DFT results

As measured, SrAl2O4 (P21) has an optical gap of 6.5 eV (onset of fundamental absorption in VUV spectra). At the HSE06 level, SrAl2O4 in R-3 shows a theoretical band gap of 5.1 eV. In experiments on Li2CO3 (C2/c), the optical gap is 7.5 eV (roughly, between 7.1 and 7.6 eV by the onset's assumed shape, at 295 K, by reflection electron energy loss spectroscopy). At the HSE06 level, monoclinic Li2CO3 shows a theoretical band gap of 7.2 eV. At the HSE06 level, Ag2PbS2 in P-3m1 shows a theoretical band gap of 1.1 eV. At the r2SCAN+rVV10 level, PaUO5 in Pmma shows a theoretical band gap of 1.2 eV. At the HSE06 level, NaBeSb in P63/mmc shows a theoretical band gap of 1.5 eV. According to HSE06, Cs2InPaO5 in Imma, No. 74 has a theoretical band gap of 3.6 eV. At the HSE06 level, hexagonal LiBH4 in P63mc, No. 186 shows a theoretical band gap of 8.1 eV. According to r2SCAN0, K2MgF4 in I4/mmm, No. 139 has a theoretical band gap of 10.2 eV. According to r2SCAN+rVV10, NaH6TeO6F in R3, No. 146 has a theoretical band gap of 4.7 eV. According to DD-r2SCANH with spin-orbit coupling, BaY2F8 in C2/m, No. 12 has a theoretical band gap of 12.5 eV. At the r2SCAN level, Ti2FeCoAs2 in Immm shows a theoretical band gap of 0.0 eV. At the HSEsol level, Ba2SrTeO6 in R-3, No. 148 shows a theoretical band gap of 5.6 eV.